First-principles data

With r2SCAN, we obtain for cubic Ba-Ag compound BaAg5 (space group F-43m) a cell volume per atom of 22.0 Å^3/atom. In the lab, BaAg5 (P6/mmm) shows a volume of 22.42 Å³/atom (diffraction).